At the PBE level, B2 FeCo (remark: doubtful) shows a near-Fermi-level density of states (DOS, window half-width ≈ 0.4 eV) of 0.687 states/eV per atom and an electron spin polarization in an energy window around EF of -56.70 %.
At the r2SCAN+D4 level, InP shows a computed max. energy gap near EF of 1.028 eV and a computed ε(lowest unoccupied) − ε(highest occupied) of 1.028 eV. Experiment gives it a band gap of 1.34 eV (zincblende, 300 K, direct).
At the r2SCAN level, a Mn_Cd center in rock-salt CdS (Fm3̄m) (1/16 substitution) shows a total spin moment ms of the cell of 5.001 μB and a maximum local spin moment of 4.458 μB.
At the PW91 level, MgO shows a G_VRH of 119.2 GPa, a polycrystalline Young's modulus (Hill) of 283.4 GPa, an elastic tensor component C11 of 273.3 GPa, an elastic tensor component C12 of 91.11 GPa, an elastic tensor component C44 of 142.7 GPa and a Hill-averaged Poisson ratio of 0.189. When MgO (Fm-3m) is measured, the shear modulus is 132 GPa (298 K), the Young's modulus is 300 GPa (rock-salt), the C11 is 289.2 GPa (single crystal, 298 K), the C12 is 95.36 GPa (single crystal, 298 K), the C44 is 156.1 GPa and the Poisson's ratio is 0.182 (rock salt, 298 K, Hill average of single-crystal elastic constants, ultrasonic pulse).